| crystal | space group | case | functional | remark | result | lab value |
|---|---|---|---|---|---|---|
| Ti3Sn | Pm-3m, no. 221 | -0.75% uniaxial strain along [001] | SCAN | - | density of states within about 0.2 eV of the Fermi energy 1.205 states/eV per atom; avg. Fermi velocity vF 1.925 10⁵ m/s | - |
| ordered InAs0.75P0.25 | P-43m, no. 215 | +0.75% uniaxial strain along [001] | PBE0 | - | calculated VBM–CBM gap 0.00 eV | - |
| RuCo2NiSi8 | C2/m, no. 12 | +1% biaxial strain in the (100) plane | DFT (r2SCAN) | - | longest Co bond length in the first coordination shell 2.351 Å; out-of-plane strain ε⊥ for the (100) orientation -0.891 % | - |
| ordered CdTe0.25Se0.75 | P-43m, no. 215 | on the lattice of Hg4TeSe3 | PET-OMAD-S (machine-learned potential) | - | polycrystalline longitudinal sound velocity 3.388 km/s; aggregate shear-wave velocity VS 1.646 km/s; Debye temperature from elastic constants 176.7 K | - |
| CdMgGa4O8 | F-43m | +2% biaxial strain in the (001) plane, other dimensions held | PBE+D3 | - | calculated direct band gap 2.102 eV | - |
| WCoNi2Si8 | P2/m | - | SevenNet-l3i5 (machine-learned potential) | without LO-TO splitting | maximum zone-center phonon frequency (no LO-TO splitting) 401 cm-1 | - |
| MgMnTe2 | P-3m1, no. 164 | - | PET-OMat-S (machine-learned potential) | not the ground state | volume per atom 25.8 Å³/atom | - |
| germanium(II) oxide | Cmc2_1, no. 36 | - | rev-vdW-DF2 | - | calculated VBM–CBM gap 1.81 eV | - |
| ordered Zr0.5Hf0.5O2 | Pmmn, no. 59 | - | DFT (r2SCAN) | - | formation energy from the elements -3.83 eV atom⁻¹ | - |
| VW2Ge3Si3 | Cm, no. 8 | - | DFT (PBEsol) | - | volume per atom 13.9 Å³/atom | - |
| Li2FeNiO4 | I-4m2, no. 119 | -1.6% biaxial strain in the (110) plane | vdW-DF-cx | - | magnetization M 0.40 μB/atom | - |
| ZrSSe | Cm, no. 8 | - | rVV10 | - | mean Zr-site bond distance (CN = 6) 2.656 Å | - |
| KLaHfBiO6 | F-43m, no. 216 | - | DFT (PBEsol) | - | formation energy from the elements -2.40 eV atom⁻¹ | - |
| Pt3SeS5 | - | 2D form, +0.75% biaxial strain in its plane | DFT (PBE) | doubtful | conduction band minimum below the vacuum level 4.69 eV | - |
| ordered Sn0.375Ge0.625 | P3m1, no. 156 | - | DFT (PBEsol) | - | volume per atom 27.1 Å³/atom | - |
| ordered ZnSe0.5Te0.5 | P3m1, no. 156 | - | DFT (PBE) | doubtful: it includes the strain energy of another functional's geometry | relative total energy (P-4m2 phase taken as zero) 9.77 meV atom⁻¹ | - |
| A15 V3Au | Pm-3n | - | DFT (PBEsol) | - | volume per atom 13.9 Å³/atom | V3Au (Pm-3m): volume = 15.57 Å³/atom (diffraction) |
| ordered Ga0.25Al0.75N | P3m1, no. 156 | +0.8% uniaxial strain along [0001] | WC | - | strain energy per atom 0.721 meV atom⁻¹; uniaxial tensile stress (negative in compression) 2.660 GPa | - |
| TiTa2IrCo8 | Cm, no. 8 | +2% biaxial strain in the (001) plane | DFT (PBE) | - | density of states within about 0.4 eV of the Fermi energy 1.196 states/eV per atom; strain energy per atom 14.98 meV atom⁻¹; average in-plane stress (tensile positive) 9.524 GPa | - |
| VTiSi2 | Pmmm, no. 47 | - | MACE-MPA-0 (machine-learned potential) | - | formation energy from the elements -0.42 eV atom⁻¹ | - |
| ordered Mg0.5Zn0.5O | R3m, no. 160 | +2.4% uniaxial strain along [11-20] | DFT (PBE) | - | volume per atom 12.4 Å³/atom | - |
| rhombohedral BiFeO3 | R3c | +1% uniaxial strain along [11-20], other dimensions held | DFT (PBE) | not the ground state | magnetization M 0.79 μB/atom | BiFeO3 (perovskite): saturation moment per atom = 0.01 μB (in a saturating field, 5 K, weak ferromagnetism of canted antiferromagnet, epitaxial film, SQUID magnetometry) |
| W3MoS8 | Imm2 | +1% biaxial strain in the (010) plane | GFN1-xTB (tight binding) | - | conduction-band effective mass 0.74 m₀ | - |
| WHfO4 | Cmmm | -1.2% biaxial strain in the (001) plane | LAK | - | density of states within about 0.2 eV of the Fermi energy 0.759 states/eV per atom | - |
| MgAg2SnSe4 | C2/m | - | DFT (PBEsol) | doubtful: it includes the strain energy of another functional's geometry | formation energy from the elements -0.43 eV atom⁻¹ | - |
| ordered Sc0.5Al0.5N | R-3m, no. 166 | - | hybrid DFT (HSE06) | - | calculated VBM–CBM gap 1.58 eV | - |
| L10 PtZn | P4/mmm, no. 123 | -2% biaxial strain in the (001) plane | DFT (PBE) | - | density of states within about 0.2 eV of the Fermi energy 0.243 states/eV per atom; avg. Fermi velocity vF 11.00 10⁵ m/s; strain energy per atom 6.524 meV atom⁻¹; average in-plane stress (tensile positive) -4.107 GPa | - |
| NbMo3C2N2 | P3m1, no. 156 | - | DFT (PBEsol) | - | formation energy from the elements -0.50 eV atom⁻¹ | - |
| FeB-type titanium monosilicide | Pnma, no. 62 | at 7.5 GPa | DFT (PBEsol) | - | longest Si bond length in the first coordination shell 2.699 Å; change in cell volume -4.328 % | - |
| NaRuO2 | R-3m, no. 166 | -1.5% uniaxial strain along [0001] | RPBE | - | maximum local spin moment 0.832 μB | - |
| Pd3Fe | Pm-3m, no. 221 | on the lattice of Co3Fe | PET-OMat-S (machine-learned potential) | - | polycrystalline longitudinal sound velocity 8.046 km/s; aggregate shear-wave velocity VS 3.652 km/s; Debye temperature from elastic constants 550.2 K | - |
| γ-tin(IV) nitride | - | - | DFT (r2SCAN) | doubtful: it includes the strain energy of another functional's geometry | relative total energy (P31c phase taken as zero) -135.2 meV atom⁻¹ | - |